Simulation summary

[revPBE] PtAu [P4/mmm], +0.5% equibiaxial strain in (110): volume = 17 A^3/atom
[GGA-PBE] KScZr₂O₆ [Amm2]: volume = 14 A^3/atom
[SevenNet-0+D3(BJ) (machine-learned potential)] SnSi3O8 [Cmmm]: volume = 9 A^3/atom
[rigid-ion Morse (force field)] GeSi2O6 [C222], -0.5% biaxial strain in the (001) plane: volume = 15 A^3/atom
[GGA-PBE] Ge₂Sb₂Te₅ [Cm], +2% equibiaxial strain in (001): volume = 33 A^3/atom
[r²SCAN] SnO₂ [P3₁21]: volume = 17 A^3/atom [lab value: SnO2 (P42/mnm): volume = 11.92 Å³/atom (diffraction)]
[CHGNet 0.3.0 (machine-learned potential)] SiO₂ [Pccn]: volume = 14 A^3/atom [lab value: SiO2 (P3221): volume = 12.56 Å³/atom (diffraction)]
[GGA-PBEsol] PbSnSeTe [P4/mmm], -2% equibiaxial strain in (001): volume = 29 A^3/atom
[rigid-ion Morse (force field)] TiSi₃O₈ [P4̄m2], +1% axial strain in the [001] direction: volume = 18 A^3/atom
[r2SCAN+D3(BJ)] TaWS₂Se₂ [P3m1], +2.4% equibiaxial strain in (0001): volume = 21 A^3/atom
[PET-MAD-S 1.6 (machine-learned potential)] AlGaHfMoO₈ [Cm]: volume = 12 A^3/atom
[GGA-PBEsol] BiLaO₃ [R3c], at a pressure of 5 GPa: volume = 16 A^3/atom